CrB-type NbB (space group Cmcm) / PBEsol / lattice constant a: 3.278 Å / length of lattice vector b: 8.689 Å / unit-cell parameter c: 3.152 Å / mass density: 7.674 g/cc / mean distance to the closest neighbouring atom: 2.136 Å [experiment: a = 3.298, b = 8.724, c = 3.166 Å (diffraction, on the paper's own axes), density 7.5 g/cm³ (theoretical (X-ray) density)]